First-principles data

Crystal	Symmetry	Case	Theory	Remark	Result	observed
HfTi₂CN₂(010) surface	Imm2	6.5 Å film	DFT-r2SCAN	-	mean density of states in a window of roughly ±0.2 eV centred on EF 0.359 states/eV per atom	-
Al₃GaP₃As	R3m	neutral P vacancy (next to 4 Al), 32-atom cell	DFT (LDA)	-	average outward breathing displacement of the defect's nearest neighbours -0.147 angstrom; maximum change in position of a host atom 0.339 angstrom	-
Y₂TeO₆(10-11) surface	R-3	14.7 Å film	DFT-PBEsol	-	ionization potential (IP) 6.00 eV	-
ordered Ga₀.₅In₀.₅Sb	P3m1	-	DFT-PBE	-	a-axis length 4.532 angstrom; unit-cell edge length c 7.483 angstrom; mass density 5.340 g/cc; ⟨dNN⟩ 2.745 angstrom; mean interatomic distance between indium and its 4 nearest neighbouring atoms 2.836 angstrom	-
intermetallic AgAl	R-3m	-	DFT-PBE	-	mean density of states in a window of roughly ±0.2 eV centred on EF 0.357 states/eV per atom	-
ordered Sn₀.₅Ge₀.₅O₂	Cmmm	neutral interstitial F, 24-atom cell, from the pure elements	SevenNet-l3i5 (machine-learned potential)	-	energy of formation 1.31 eV	-
niobium molybdenum sulfide (NbMoS₄)	Pmma	-	GFN1-xTB (tight binding)	-	mean density of states in a window of roughly ±0.4 eV centred on EF 0.578 states/eV per atom; largest normal-mode wavenumber at the simulation cell's Brillouin-zone center 369.1 cm-1	-
rubidium indium bromide (RbInBr₄)	P2₁/c	-	PET-MAD-S 1.6+D3(BJ) (machine-learned potential)	-	atomic volume 33.9 Å³ per atom	-
Nb	-	(001) surface slab, about 12 Å thick	r2SCAN+rVV10	-	WF 3.62 eV	-
titanium niobium carbide (TiNbC₂)	P4/mmm	neutral interstitial O, 32-atom cell	DFT-PBEsol	-	maximum change in position of a host atom 0.293 angstrom	-
TiSc₂SiO₇	Cm	-	DFT-PBEsol	-	wavenumber of the lowest-lying optical phonon at the Brillouin zone centre (negative if imaginary) 139.7 cm-1	-
indium aluminum gallium arsenide (In₄AlGaAs₆)	C222	-	DFT-PBE	-	calculated energy band gap 0.00 eV	-
scandium indium aluminum nitride (Sc₂InAl₂N₅)	R3m	neutral In vacancy, 40-atom cell, from the pure elements	DFT-r2SCAN	doubtful: it includes the strain energy of another functional's geometry	energy of formation 4.60 eV	-
Ge	-	-	Tersoff (force field)	-	B0 76 GPa	bulk modulus = 77 GPa (diamond cubic)
Au(001) surface	-	4.1 Å film	EAM (force field)	-	E_surf 0.88 J/m^2	Au (fcc, Fm-3m): mean surface energy = 1.4 J/m²
TiGeO₄	Cmmm	neutral Ti vacancy, 24-atom cell	DFT (LDA)	doubtful: the moment doesn't fit the electron count, so bands are partly filled on this k-mesh	net spin magnetization integrated over the cell 2.995 Bohr magnetons; largest local magnetic moment (spin contribution) 0.413 Bohr magnetons	-